formula	symmetry	case	theory	remark	result	measured
trigonal MoN2Ta	P-3m1, trigonal	substitutional P impurity at the N site (P_N) (site 2 of 2), 12.5% P doping	DFT-PBEsol	-	near-Fermi-level density of states (DOS, window half-width ≈ 0.4 eV) 0.425 states/eV per atom	-
orthorhombic Si4TiZr(110) surface	F222, orthorhombic	slab thickness = 4.2 Å	DFT (LDA)	doubtful: it includes the strain energy of another functional's geometry	surface energy 2.10 J m-2	-
BiSbSe4Sn	-	substitutional Cd impurity at the Bi site (Cd_Bi) in a sheet, sublattice concentration 1/4	DFT-r2SCAN	-	substitutional energy 0.04 eV	-
white tin (Sn)	-	(001) surface plane, slab thickness = 6.3 Å	r2SCAN+rVV10	doubtful	near-Fermi-level density of states (DOS, window half-width ≈ 0.2 eV) 0.544 states/eV per atom	-
ZrO2	P42/nmc	neutral Zr vacancy, 24-atom cell	DFT (LDA)	-	net spin magnetization integrated over the cell 4 μ_B; largest local spin magnetic moment μ_spin 0.767 μ_B	-
Bi3SSb3Se8	-	sheet	DFT-PBE	-	orientationally averaged effective hole mass (harmonic average) 0.998 m_e; E_mix (reference: BiSbS3 and BiSbSe3 sheets of the same type) -0.266 meV per atom	-
monoclinic BrCl2Li3	C2/m, monoclinic	substitutional Se impurity at the Br site (Se_Br), sublattice concentration 1/5	AM05	-	net spin magnetization integrated over the cell 0.999 μ_B; largest local spin magnetic moment μ_spin 0.435 μ_B	-
corundum-type In2O3	R-3c	(0001) surface, 4.9 Å film	PBE0@PBE	-	computed bandgap energy 3.30 eV	bulk In2O3 (corundum type, R-3c): band gap = 3.0 eV (approximate)
WMoSi4	Cmmm	-	SevenNet-0 (machine-learned potential)	-	arithmetic mean of the Voigt and Reuss shear moduli 60.50 GPa; E_VRH 165.8 GPa	-
trigonal MgS4Zn3	P3m1, trigonal	neutral S vacancy defect (Vac_S) (site 3 of 4), biaxially strained by +1% in the (0001) plane, cell of 32 atoms	GLLB-SC	-	computed largest energy gap near the Fermi level 3.270 eV; computed energy separation between the highest filled and lowest empty states 3.270 eV	Zn0.75Mg0.25S (alloy, P63mc): band gap = 3.95 eV (film, 300 K, optical transmission)
trigonal Al2As3Ga(11-20) surface	P3m1, trigonal	slab thickness = 4.0 Å	MACE-MPA-0 (machine-learned potential)	-	surface energy 0.60 J m-2	-
orthorhombic GeNiPdSi(100) surface	Pmn21, orthorhombic	slab thickness = 5.2 Å	DFT-PBEsol	-	near-Fermi-level density of states (DOS, window half-width ≈ 0.2 eV) 0.444 states/eV per atom	-
tetragonal BeCdP4Sn2	I-4, tetragonal	-	DFT-r2SCAN	-	unit-cell parameter a 5.637 angstrom; lattice constant c 11.35 angstrom; crystal density 4.445 g/cm³; ⟨d_NN⟩ 2.335 angstrom; shortest interatomic distance 2.216 angstrom	-
hexagonal Ga3Y	P63/mmc, hexagonal	neutral Y vacancy defect (Vac_Y), 24 atoms/cell	AM05	-	near-Fermi-level density of states (DOS, window half-width ≈ 0.4 eV) 0.389 states/eV per atom	-
CoPd	R-3m	(10-10) surface, 3.8 Å film	DFT-PBEsol	-	near-Fermi-level density of states (DOS, window half-width ≈ 0.2 eV) 1.392 states/eV per atom; spin polarization near E_F -77.60 %; largest local spin magnetic moment μ_spin 2.023 μ_B	-
trigonal C3Hf2Ti	P-3m1, trigonal	substitutional vanadium impurity at the Ti site, sublattice concentration 1/4	DFT-r2SCAN	-	near-Fermi-level density of states (DOS, window half-width ≈ 0.4 eV) 0.187 states/eV per atom	-
rhombohedral InO3Sc(11-20) surface	R3c, rhombohedral	slab thickness = 5.4 Å	DFT-r2SCAN	-	⟨d_NN⟩ 2.038 angstrom; distance between the top and bottom atomic planes of the slab 4.571 angstrom; shortest interatomic distance 1.915 angstrom	-
trigonal C4Si3Sn	P3m1, trigonal	neutral Si on the C site (Si_C) (site 3 of 4), (0001) biaxial strain ε = -1.5% (indexed on the ordered crystal's axes), 32 atoms per cell	PBE0@PBE	-	computed largest energy gap near the Fermi level 1.718 eV; computed energy separation between the highest filled and lowest empty states 1.718 eV	-
Ti3Hf2C2N3	I4/mmm	P substituting for C, 25% P	SCAN	-	near-Fermi-level density of states (DOS, window half-width ≈ 0.4 eV) 0.366 states/eV per atom	-
rhombohedral GeSeSnTe	R3m, rhombohedral	neutral Sn vacancy defect (Vac_Sn), 28-atom cell, chemical potentials of the pure elements	RPBE	doubtful: it includes the strain energy of another functional's geometry	E_f 0.28 eV	-
CoNiB	Ima2	(010) surface, 7.4 Å film	DFT-PBE	doubtful: it includes the strain energy of another functional's geometry	surface energy 2.98 J m-2	-
WMo2	I4/mmm	(001) surface, 18.8 Å film	DFT-PBE	doubtful: it includes the strain energy of another functional's geometry	surface energy 3.18 J m-2	-
MgCd3	Pm-3m	(111) surface, 5.1 Å film	PBE+D3(BJ)	-	near-Fermi-level density of states (DOS, window half-width ≈ 0.2 eV) 0.329 states/eV per atom	-
pyrochlore La2O7Ti2	Fd-3m, cubic	substitutional Ce impurity at the La site (Ce_La), sublattice concentration 1/8	r2SCANh	-	computed largest energy gap near the Fermi level 2.786 eV; computed energy separation between the highest filled and lowest empty states 1.219 eV; net spin magnetization integrated over the cell 1 μ_B; largest local spin magnetic moment μ_spin 0.909 μ_B	La2O7Ti2 (P21): optical gap = 4.05 eV (from a Tauc plot, at an unstated temperature, by diffuse reflectance, on a powder)
monoclinic C6PbSi5	Pm, monoclinic	neutral Si vacancy defect (Vac_Si) (site 3 of 5), 24-atom cell, chemical potentials of the pure elements	PET-OMAD-S (machine-learned potential)	doubtful: the cell, or its vacuum, may be too small for this result	E_f 5.98 eV	-
PdBi	P63/mmc	-	DFT-PBE	-	unit-cell parameter a 4.338 angstrom; lattice constant c 5.705 angstrom	a = 4.23, c = 5.69 Å (diffraction)
monoclinic HfO4Ti	C2/m, monoclinic	-	B3LYP	-	computed E_g^dir 5.250 eV	-
spinel Co3S4	-	-	DFT (LDA)	-	near-Fermi-level density of states (DOS, window half-width ≈ 0.4 eV) 0.670 states/eV per atom	-
skutterudite CoP3	-	substitutional Cu impurity at the Co site (Cu_Co), sublattice concentration 1/8	DFT-PBEsol	-	substitutional energy 2.92 eV	-
hexagonal CsTaTe3(10-10) surface	P63/mmc, hexagonal	slab thickness = 13.8 Å	WC	doubtful: it includes the strain energy of another functional's geometry	surface energy 0.15 J m-2	-
tetragonal CrN2Ti	P4/mmm, tetragonal	-	DFT-PBE	-	near-Fermi-level density of states (DOS, window half-width ≈ 0.2 eV) 0.311 states/eV per atom; Fermi-surface average of v_F 5.822 10⁵ m/s; spin polarization near E_F -18.73 %; largest local spin magnetic moment μ_spin 2.533 μ_B	-
Zr3CN2	I4/mmm	Cl substituting for N, 1 in 10	WC	-	near-Fermi-level density of states (DOS, window half-width ≈ 0.4 eV) 0.268 states/eV per atom	-